Calculated properties

## orthorhombic CsCoS₂ in Immm, No. 71
HSE06 results
volume per atom: 30.6 Å³/atom

## monoclinic InAl₃N₃P in Pm, No. 6, -0.75% biaxial strain in the (001) plane
r²SCAN results
volume per atom: 13.6 Å³/atom

## MgCN2 in R-3m, +1% uniaxial strain along [0001]
GGA-PBEsol results
volume per atom: 10.9 Å³/atom

## CaZnGe in P63/mmc
GGA-PBEsol results
volume per atom: 21.0 Å³/atom

## tetragonal AgCuHgGeSe₄ in I4̄, No. 82
HISS results
volume per atom: 24.6 Å³/atom

## CaHfSi2O7 in C2
r2SCAN+D3(BJ) results
volume per atom: 12.2 Å³/atom

## tetragonal MgAg₂SnSe₄ in I4̄, No. 82
PET-MAD-S 1.6 (machine-learned potential) results
volume per atom: 27.4 Å³/atom

## monoclinic RbO₃Cl in P2₁/m, No. 11
vdW-DF-C09 results
remark: doubtful: it relaxed to a cell whose proportions differ from the given one's by over 8%
volume per atom: 17.4 Å³/atom
observed: RbO3Cl (R3m): volume 17.51 Å³/atom (diffraction)

## monoclinic PbCd₃Se₄ in Cm, No. 8
r2SCANh results
volume per atom: 29.3 Å³/atom

## rhombohedral In₅Ga₂P₃As₄ in R3m, No. 160
GGA-PBEsol results
volume per atom: 25.4 Å³/atom

## Ba2AuAs in R-3m
BEEF-vdW results
volume per atom: 39.9 Å³/atom

## cubic Mg₄Au₄AlGa₃ in P4̄3m, No. 215
GGA-PBEsol results
volume per atom: 19.7 Å³/atom

## tetragonal AlBN₂ in P4̄m2, No. 115, +1.5% biaxial strain in the (110) plane
r²SCAN results
volume per atom: 8.2 Å³/atom

## orthorhombic TiSiC₂ in Pmn2₁, No. 31
r²SCAN results
volume per atom: 11.7 Å³/atom

## monoclinic ordered Mo₀.₅W₂.₅Pt in C2/m, No. 12
MACE-MPA-0 (machine-learned potential) results
volume per atom: 15.8 Å³/atom

## tetragonal MnRuSn₄ in I422, No. 97
GGA-PBEsol results
volume per atom: 19.2 Å³/atom

## tetragonal TaNi₂Cu in I4/mmm, No. 139
HSE06 results
volume per atom: 12.4 Å³/atom

## tetragonal ordered Ga₀.₄Al₀.₆Sb in I4̄m2, No. 119
HISS results
volume per atom: 28.7 Å³/atom

## orthorhombic Al₂Ga₂P₂AsSb in Pmm2, No. 25
PET-MAD-S 1.6+D3(BJ) (machine-learned potential) results
volume per atom: 22.7 Å³/atom

## rhombohedral Zn₂SiGeSe₆ in R3, No. 146
r2SCAN+D3(BJ) results
volume per atom: 21.8 Å³/atom

## AlB2-type niobium diboride in P6/mmm, No. 191, +1.6% biaxial strain in the (10-10) plane
HSE06 results
volume per atom: 9.3 Å³/atom

## BiInO3 in Pna21
MACE-MPA-0 (machine-learned potential) results
volume per atom: 14.6 Å³/atom
observed: volume 13.99 Å³/atom (diffraction)

## tetragonal K₂Ba₂BiSb in P4̄m2, No. 115
LDA results
volume per atom: 44.2 Å³/atom

## TaCu2In in Fm-3m, +1% biaxial strain in the (110) plane
HSE06 results
volume per atom: 15.6 Å³/atom